Simulation summary

When LaLuAl2O6 [P-3m1] is calculated with HSE, the average volume per atom is 12.4 Å³ per atom.
When BaTiP₂ [Cmcm] is calculated with GGA-PBEsol, the average volume per atom is 23.1 Å³ per atom.
When Cd₃BeS₂Te₂ [Pm] ((001) biaxial strain, ε = +0.75%) is calculated with GGA-PBEsol, the average volume per atom is 26.4 Å³ per atom.
When CsCl-type CaO (at p = 6 GPa) is calculated with MACE-MPA-0 (machine-learned potential), the average volume per atom is 12.1 Å³ per atom. In the lab, CaO (Fm-3m) at ambient pressure shows a volume of 13.94 Å³/atom (298 K, diffraction).
We ran GGA-PBEsol on IrSi [Pm-3m] and found that its average volume per atom is 13.2 Å³ per atom. Experiment gives IrSi (Pnma) a volume of 13.99 Å³/atom (diffraction).
We ran SevenNet-l3i5 (machine-learned potential) on MgAgZn2Se4 [Ama2] and found that its average volume per atom is 25.3 Å³ per atom.
We ran SevenNet-0 (machine-learned potential) on Ca₃Cd₂Ge₄ [C2/m] and found that its average volume per atom is 24.0 Å³ per atom.
When Co₄Cu₅Ni [P2/m] is calculated with GGA-PBEsol, the average volume per atom is 10.9 Å³ per atom.
We ran MACE-MPA-0 (machine-learned potential) on MnCo2InN [P4/mmm] and found that its average volume per atom is 11.7 Å³ per atom.
We ran GGA-PBEsol on Ti₄CoNiAl₅ [Pm] and found that its average volume per atom is 15.1 Å³ per atom.
When Bi [Pnma] (at 2 GPa) is calculated with PET-OMAD-S (machine-learned potential), the average volume per atom is 31.3 Å³ per atom. As measured, Bi (R-3m) at ambient pressure has a volume of 35.38 Å³/atom (diffraction).
When C₂H₆Zn [P2₁/c] (at p = 1 GPa) is calculated with PET-OMat-S+D3(BJ) (machine-learned potential), the average volume per atom is 8.7 Å³ per atom. Measurements on C2H6Zn (P21/c) at ambient pressure find a volume of 10.61 Å³/atom (150 K, diffraction).